Formula; Space group; System; lab value; Functional; Remark; Result
ordered Ge0.875Si0.125; Cmm2; neutral O interstitial defect, 32-atom supercell; -; DFT (PBEsol); -; calculated gap between the highest occupied and lowest unoccupied levels 0.051 eV
ordered Sn0.5Si0.5O2; Cmmm; substitutional Ag on the Si site, 1/4 substitution; -; vdW-DF-cx; doubtful: the moment doesn't fit the electron count, so bands are partly filled on this k-mesh; "calculated widest band gap in the vicinity of the Fermi level 0.762 eV; calculated gap between the highest occupied and lowest unoccupied levels 0.000 eV"
LaYAl2O6; R32; -; -; DFT (r2SCAN); -; "calculated widest band gap in the vicinity of the Fermi level 5.060 eV; calculated gap between the highest occupied and lowest unoccupied levels 5.060 eV"
PtPdGeSi(010) slab; P21/m; slab thickness = 7.2 Å; -; DFT (PBEsol); -; surface energy γ 1.52 J/m2
InVC2(10-10) slab; P63mc; slab thickness = 5.9 Å; -; optB88-vdW; -; calculated min. direct gap 0.537 eV
orthorhombic germanium selenide; -; two-dimensional (2D) nanosheet, 4-layer; GeSe (orthorhombic (GeS-type, Pnma)): ionisation energy 5.47 eV (photoemission); r2SCAN+rVV10; -; E_vac − E_VBM 4.73 eV
ordered AlP0.5As0.5; R3m; -; -; PBE+D3(BJ); -; effective mass of electrons 0.32 m₀
In2AlP2As(11-20) slab; P3m1; slab thickness = 8.3 Å; -; DFT (PBE); -; surface energy γ 0.60 J/m2